First-principles data

Calculations on hexagonal AlB2N3 (P63mc) (pressure: 4 GPa) with HSE06+BSE yield a binding energy of the lowest direct exciton of 0.392 eV, an energy of the lowest bright exciton of 6.259 eV and a refractive index at 589 nm with excitons of 2.178.
With r2SCAN, we obtain for tetragonal ZnRhHf4 (P4/mmm) (biaxially strained by +2% in the (001) plane) a strain normal to the (001) plane of -2.236 %.
Calculations on monoclinic ordered GaP0.6As0.4 (Cm) with PBEsol yield a volume of 21 Å³/atom.
Calculations on rhombohedral NbYN2 (R-3m) with r²SCAN+SOC yield an energy of formation of -1.6 eV/atom.
With HSE06, we obtain for tetragonal V2Ba2Se2OF2 (I4/mmm) (remark: not the ground state) a calculated band gap of 1.6 eV.
Experimentally, ZrPt3 (Pm-3m) has a = 3.99 Å. With r2SCAN, we obtain for L12 ZrPt3 (Pm-3m) a lattice constant a of 4.024 Å, a density of 17.24 g/cm³, a mean distance to the nearest neighbour of 2.846 Å and a mean distance from Zr to its 12 nearest neighbours of 2.846 Å.
Calculations on alpha-copper gallium oxide with PBEsol yield a static permittivity of 10.
In the lab, unstrained HgSe (F-43m) shows a highest zone-centre phonon of 133 cm⁻¹ (90 K, Raman scattering). Calculations on orthorhombic HgSe (mercury selenide) (Pnma) (biaxially strained by -1.5% in the (100) plane) with r²SCAN+D3(BJ) (remark: without LO-TO splitting) yield a top optical phonon of 201 cm-1.
With PBEsol, we obtain for monoclinic ordered PbS0.75Se0.25 (C2/m) a shear modulus (Hill average) of 32.05 GPa, a Young's modulus (Hill average) of 81.24 GPa, a Poisson's ratio (Hill average) of 0.268, a longitudinal speed of sound in a polycrystal of 3.574 km/s, a transverse speed of sound in a polycrystal of 2.014 km/s and an elastic Debye temperature of 224.1 K.
With MACE-MPA-0 (machine-learned potential), we obtain for monoclinic ordered Ga0.5Al1.5NP (Pm) a shear modulus (Hill average) of 50.94 GPa, a Young's modulus (Hill average) of 132.7 GPa, a Poisson's ratio (Hill average) of 0.302, a Vickers hardness (empirical estimate) of 7.693 GPa, a longitudinal speed of sound in a polycrystal of 7.368 km/s and a transverse speed of sound in a polycrystal of 3.921 km/s.
Calculations on tetragonal CuPt4Cd3 (I4/mmm) with PBEsol (remark: without LO-TO splitting) yield a top optical phonon of 199 cm-1.
Calculations on trigonal Zn5MgS4Se2 (P3m1) (biaxially strained by -1% in the (0001) plane) with DD-PBE0 yield a calculated band gap of 3.0 eV.
With HSE06, we obtain for orthorhombic GaFe5 (Cmmm) (biaxially strained by -0.8% in the (001) plane) a net moment of 2.4 μB/atom.
Calculations on rhombohedral ordered In0.5Ga0.5Sb0.25As0.75 (R3m) with LDA yield a volume of 26 Å³/atom.
Calculations on orthorhombic Sn2Ni3Cu3 (Fmmm) (biaxially strained by -1.5% in the (100) plane) with HISS+SOC yield a calculated band gap of 0.0 eV.
With r2SCAN, we obtain for Ca4ZnCuO6 (C2/m) a largest spin moment on one atom of 0.582 μB.
Calculations on rhombohedral LuNaSb2O6 (R3) (with the lattice vectors of NaLuBi2O6) with GAM yield a mean electronic relative permittivity of 4.643, a long-wavelength refractive index (mean over directions) of 2.155 and a birefringence (extraordinary less ordinary index) of 0.021.
In experiments on Pb (Fm-3m), the volume is 30.32 Å³/atom (diffraction). With r²SCAN+rVV10, we obtain for Pb (Fm-3m) a volume of 31 Å³/atom.
With MACE-MPA-0 (machine-learned potential), we obtain for monoclinic ordered In0.4Al0.6As0.8Sb0.2 (Cm) an energy of formation of -0.3 eV/atom.
With OFR2, we obtain for Sr2SSe (R3m) a volume of 29 Å³/atom.
With BEEF-vdW, we obtain for InGa2Al3Sb6 (P3m1) (at 3 GPa) a volume of 30 Å³/atom.
With PBEsol, we obtain for KYO2 (P63/mmc) a lowest optical phonon at the zone centre (negative if imaginary) of 52.68 cm⁻¹, a mean electronic relative permittivity of 3.633, a long-wavelength refractive index (mean over directions) of 1.906 and a birefringence (extraordinary less ordinary index) of -0.148.
Calculations on TiMoS2Te2 (P3m1) (+1.5% shear strain between [11-20] and [0001]) with r²SCAN+rVV10 yield a density of states within about 0.2 eV of the Fermi level of 0.257 states/eV per atom.
Calculations on tetragonal PdTa2 (I4/mcm) with EAM (force field) yield a lowest optical phonon at the zone centre (negative if imaginary) of 54.62 cm⁻¹.